Formula	Space group	System	Functional	Computed smallest direct gap [eV]	lab value
cubic Mg3ZnO4	Pm-3m	P = 10 GPa	PBE+D4	3.672	-
InGaAl2N4	I-4	at 2.5 GPa	GW (G₀W₀@PBE)	3.383	-
monoclinic Si3CO8	C2	-	PBEsol	5.832	-
tetragonal HfZr3Se8	P-42m	-	r2SCAN+rVV10	0.807	-
trigonal Mg2CdZn3O6	P3m1	-2.4% (11-20) biaxial strain	HSE03	2.895	-
wurtzite ZnSe	P63mc	-	r2SCAN+D3(BJ)	1.753	band gap = 2.8 eV (wurtzite, 300 K, direct)
zincblende gallium nitride	F-43m	-	HSE06	2.590	band gap = 3.27 eV (zincblende, direct)
tetragonal ScH2F	P4/mmm	lattice parameters set to InH2F values	PBE	2.090	-
rhombohedral germanium telluride	-	-1% (0001) biaxial strain	PBE	0.443	-
rhombohedral CsLaS2	R-3m	+2% (0001) biaxial strain	HSE06@PBE	3.532	-
orthorhombic Li8SiGeO8	Amm2	ε_[010] = +0.5%, uniaxial	PBE	4.442	-
In5Cl9	R-3c	+2.4% biaxial strain in the (0001) plane, other dimensions held	LAK	3.320	-
Al2AsP	R3m	+0.5% biaxial strain in the (11-20) plane	PBE	2.063	-
tetragonal ZrTi3O8	P-4m2	-	HSE06	3.606	-
Cd2AsBr	P3m1	on the lattice of Cd2AsI	PBEsol0	0.615	-
rhombohedral Mg5S4Te	R3m	-	PBEsol	1.079	-
rhombohedral BaCdF2Cl2	R-3m	lattice parameters set to BaHgF2Cl2 values	HSE06@PBE	5.162	-
hexagonal KSrCO3F	P-6m2	+1% (0001) biaxial strain	GLLB-SC	8.717	unstrained KSrCO3F (P-6m2): optical gap = 6.36 eV (single crystal, UV transmission cut-off wavelength)
Ta2O5	Pmmn	+3% biaxial strain in the (100) plane	PBEsol	3.016	unstrained Ta2O5 (Amm2): band gap = 4.0 eV (powder, diffuse reflectance)
MoSSe	-	isolated sheet	SCAN	1.682	-
hexagonal W3MoS8	P-6m2	-1.5% (0001) biaxial strain	rev-vdW-DF2	1.695	Mo0.25W0.75S2 (alloy, P63/mmc): optical gap = 1.9 eV (1 layer, reflectance contrast at room temperature)
cubic Ba2SnTiO6	Fm-3m	-	PBEsol	2.959	-
SiC3	Imm2	-	vdW-DF	1.603	-
InGaAlP3	P3m1	-	PBE0	2.362	-